Computed values

Task: estimate the PBEsol result for the (100) surface plane of Np (P4/nmm, no. 129) (thickness t = 11.4 Å).
Answer: work function 3.65 eV

Task: estimate the DD-r²SCANH result for ZnN6 (C2).
Answer: theoretical largest energy gap near the Fermi level 6.724 eV and theoretical electronic gap between occupied and empty levels 6.724 eV

Task: estimate the WC result for Ba3SbO6 (R-3).
Answer: density of states within about 0.4 eV of the Fermi energy 0.812 states/eV per atom

Task: estimate the HSE06 result for Ba2GaTe4 (P21/m) (remark: doubtful).
Answer: density of states within about 0.4 eV of the Fermi energy 0.016 states/eV per atom

Task: estimate the DD-PBE0 result for a Sc_Nb center in NbVO5 (niobium vanadium oxide) (Pnma, no. 62) (sublattice concentration 1/4) (remark: doubtful: the run may have ended in a false, metastable or unconverged electronic or spin state).
Answer: theoretical largest energy gap near the Fermi level 1.078 eV and theoretical electronic gap between occupied and empty levels 0.000 eV

Task: estimate the HISS+SOC result for a (001)-oriented film of Au-Cu compound Au3Cu2 (thickness ≈ 13 Å, indexed as {111} in the underlying tetragonal cell, Ag substituted for the outermost Au).
Answer: theoretical bandgap 0.00 eV

Task: estimate the r²SCAN+D3(BJ) result for La2AsBr2 (P-3m1, no. 164).
Answer: atomic volume 32.3 Å³/atom

Task: estimate the PET-OMat-S (machine-learned potential) result for a Va_Se^0 center (next to 4 Ca) in BaCa2ZnSe4 (barium calcium zinc selenide) (Cmcm, no. 63) (32-atom cell, μi = μi(pure element)).
Answer: E_f 4.07 eV

Task: estimate the PBEsol result for the (311) surface plane of L12 TiPt3 (thickness t = 5.9 Å).
Answer: density of states within about 0.2 eV of the Fermi energy 0.803 states/eV per atom

Q: What does BEEF-vdW give for a B_C center (next to 3 Nb and 3 Zr) in ZrNb3C4 (zirconium niobium carbide) (R-3m, no. 166) (sublattice concentration 1/16)?
A: The density of states within about 0.4 eV of the Fermi energy is 0.349 states/eV per atom.

Q: What does r2SCAN give for the Mg-Mn-Sn compound MgMn6Sn6 (P6/mmm, no. 191)?
A: The density of states within about 0.4 eV of the Fermi energy is 0.534 states/eV per atom, the electron spin polarization in an energy window around EF is -13.66 % and the maximum local spin moment is 2.972 μB.
Experiment gives it an ordered moment of 2.32 μB (powder, for Mn, 2 K, neutron diffraction).

Task: estimate the HSE06 result for the (110) surface plane of Cu-Al compound Cu5Al4 (I4/mmm, no. 139) (thickness t = 5.6 Å).
Answer: theoretical bandgap 0.00 eV

Q: What does r²SCAN+D3(BJ)-ATM give for the (0001) surface plane of Zr-In compound Zr3In (P6_3/mmc, no. 194) (thickness t = 10.3 Å)?
A: The density of states within about 0.2 eV of the Fermi energy is 1.427 states/eV per atom.

Q: What does r²SCAN+D3(BJ)-ATM give for the (11-20) surface plane of Ra2AsI (R-3m, no. 166) (thickness t = 7.4 Å)?
A: The surface energy is 0.61 J/m2.

Q: What does HSE06 give for the (110) surface of Ti6N5 (C2/m) (12.8 Å film)?
A: The work function is 3.22 eV.

Task: estimate the r2SCAN result for an Al_Au center in Ti-Au compound TiAu4 (I4/m, no. 87) (with 6.25% aluminum) (remark: doubtful: the average over energy may be far from the value at the Fermi level itself, and can even change the other way).
Answer: density of states within about 0.4 eV of the Fermi energy 0.688 states/eV per atom

Task: estimate the HSE06 result for the (100) surface plane of VGeSb (P4/nmm, no. 129) (thickness t = 9.0 Å) (remark: doubtful).
Answer: work function 4.27 eV

Task: estimate the PBEsol result for the (11-20) surface of CoCu2 (P-6m2) (6.2 Å film).
Answer: net spin moment 0.56 μB/atom

Task: estimate the r²SCAN+rVV10 result for a Mg_In center in In2Ga2AlAs5 (indium gallium aluminum arsenide) (I-4m2, no. 119) (sublattice concentration 1/6).
Answer: substitution energy E_sub 0.18 eV

Q: What does LDA give for a Sn_Bi^0 center in La-Sn-Bi compound La3Sn4Bi (I4/mcm, no. 140) (32-atom cell, μi = μi(pure element)) (remark: doubtful: it includes the strain energy of another functional's geometry)?
A: The E_f is 0.40 eV.

Task: estimate the r²SCAN+D3(BJ) result for the (010) surface plane of BaMo2F8 (barium molybdenum fluoride) (Immm, no. 71) (thickness t = 8.3 Å) (remark: not the ground state).
Answer: maximum local spin moment 1.929 μB

Q: What does vdW-DF give for KInF3 (potassium indium fluoride) (R-3, no. 148)?
A: The theoretical bandgap is 3.11 eV.

Q: What does PBEsol give for a Sn_Al center in Pt-Cu-Al compound Pt2CuAl (I4/mmm, no. 139) (sublattice concentration 1/8) (remark: doubtful)?
A: The substitution energy E_sub is 1.55 eV.

Q: What does optB88-vdW give for a Nb_Hf center in HfNiP (hafnium nickel phosphide) (Pnma, no. 62) (sublattice concentration 1/8) (remark: doubtful: it includes the strain energy of another functional's geometry)?
A: The substitution energy E_sub is 0.68 eV.